r²SCAN gives NaCl-type YS a bulk modulus K of 100 GPa. In experiments on it, the bulk modulus is 93 GPa (powder, high-pressure energy-dispersive XRD).
r2SCAN+U+rVV10 predicts that Co2(TeO3)Cl2 [P21/m] has a bulk modulus K of 54 GPa.
r2SCAN+rVV10 gives orthorhombic YGe3 [Cmcm, no. 63] a bulk modulus K of 83 GPa.
r²SCAN predicts that Ti2Ag5B2 [Pmmn] has a bulk modulus K of 122 GPa.
r²SCAN gives monoclinic Rb6Sn2O7 [P2_1, no. 4] a bulk modulus K of 30 GPa.
r2SCAN+U+rVV10 predicts that monoclinic Na2WOF6 [Cm, no. 8] has a bulk modulus K of 30 GPa.
r²SCAN predicts that Ba2Sn3O8 [R-3m] has a bulk modulus K of 106 GPa.
r²SCAN predicts that tetragonal Mg3TiO3N [P4/mmm, no. 123] has a bulk modulus K of 191 GPa.
r²SCAN predicts that monoclinic Ba2MgO3 [C2/c, no. 15] has a bulk modulus K of 78 GPa.
r²SCAN predicts that hexagonal CrB2 [P6_3/mmc, no. 194] has a bulk modulus K of 278 GPa. In experiments on CrB2 (P6/mmm), the bulk modulus is 240.2 GPa (single crystal, 300 K, rectangular parallelepiped resonance).
r²SCAN gives triclinic TlW2SbO8 [P-1, no. 2] a bulk modulus K of 29 GPa.
r2SCAN+rVV10 predicts that tetragonal Ca4Sn4Te7Se [I4mm, no. 107] has a bulk modulus K of 45 GPa.